Calculated properties

formula; symmetry; case; method; result; measured
LiBeSb; P6₃mc, hexagonal; -; r2SCAN with the gap of HSE06, with independent particles; n_max at 1550 nm 3.48; -
Tl₆WO₁₂; R3̄, rhombohedral; -; HSE06; theoretical minimum vertical gap between the valence and conduction bands 1.37 eV; -
chalcopyrite CuInTe₂; -; -; HSE06; theoretical E_gap 1.0 eV; band gap = 1.06 eV
Zr₄C₃N; R3̄m, rhombohedral; -; r2SCAN; heat of formation -1.3 eV atom⁻¹; -
CrB-type ZrAl; -; -; r2SCAN+rVV10; "middle principal plasma frequency normalised by the highest 0.58; α_sol (flat surface) 48 %; visible light transmittance of a film 10 nm thick 30 %; localised surface plasmon Q factor (−ε1/ε2) for 1550 nm light 0.41; reflectance (1550 nm) 67 %; absolute reflectance anisotropy between polarizations at 1550 nm 26 points"; -
Cs₂MnS₂; Ibam, orthorhombic; -; HSE06; theoretical minimum vertical gap between the valence and conduction bands 3.61 eV; -
Na₂MgSiO₄; Pc, monoclinic; -; r2SCAN's bands fitted to HSE06's (with spin-orbit coupling); band gap used in the calculation (HSE06 with spin-orbit coupling) 5.64 eV; -
Mg3ZnGa3; C2/m; (113) surface; PBEsol; WF 4.0 eV; -
Sr₂Sc₂(B₂O₅)(BO₃)₂; P1̄, triclinic; -; r2SCAN0; "clamped-ion dielectric permittivity ε(∞) 2.93; lowest optical phonon frequency at Γ 70 cm⁻¹; maximum phonon frequency ω_max at Γ (with NAC) 1538 cm⁻¹"; -
La₂GaP; Cmcm, orthorhombic; -; Boltzmann equation in the hybrid HSE06; "coherence (tunnelling) conductivity normalised to total κL at 300 K (HSE06 + BTE) 2.25 %; phonon ⟨Γ/ω⟩ at 300 K (HSE06, BTE) 1.57 %"; -
Ag₃SnP₇; P2₁/m, monoclinic; -; r2SCAN; average volume per atom 20 Å³/atom; volume = 19.82 Å³/atom (diffraction)
Lu₂MgO₄; Cmcm, orthorhombic; -; r2SCAN; average volume per atom 12 Å³/atom; -
CuPt-ordered GaAlAs2; R3m; -; r2SCAN; max. principal κL (300 K, BTE, r2SCAN) 46.24 W/m-K; -
InAl₃Sb₄; P4̄3m, cubic; -; HSEsol; magnetization M 0.0 μB per atom; -
CrNi₆Sn; P4/mmm, tetragonal; -; r2SCAN; "modulus of rigidity 87 GPa; elastic modulus (E) 226 GPa"; -
BaMnPF; P4/nmm, tetragonal; -; HSE06 with independent particles; "HSE06 high-frequency dielectric constant in the independent-particle approximation 6.00; optical absorption coefficient at 248 nm (HSE06 bands) 73.68 per μm"; -
LuBiO₃; R3c, rhombohedral; -; r2SCAN; r2SCAN-calculated ε_inf 5.00; -
Ag2SiO3; P212121; -; PBEsol; "modulus of rigidity 19 GPa; elastic modulus (E) 54 GPa"; -
Sr₅W₂N₇; P1̄, triclinic; -; r2SCAN; magnetization M 0.0 μB per atom; -
NaCd; Fd-3m; -; r2SCAN; average volume per atom 24 Å³/atom; -
Sc₆Se₂S; P2₁/c, monoclinic; -; r2SCAN; bulk modulus K 76 GPa; -
Hg₃CdTe₄; P4̄3m, cubic; temperature: 300; Boltzmann equation in PBEsol; "PBEsol-BTE average phonon linewidth normalized by frequency at 300 K 3.84 %; κC/(κP + κC) at T = 300 K (PBEsol phonon BTE) 5.77 %"; -
InGaBi₂(001); P4̄m2, tetragonal; -; r2SCAN+rVV10; WF 4.5 eV; -
Sc₃Al₂B₂; Cmmm, orthorhombic; -; r2SCAN; bulk modulus K 110 GPa; -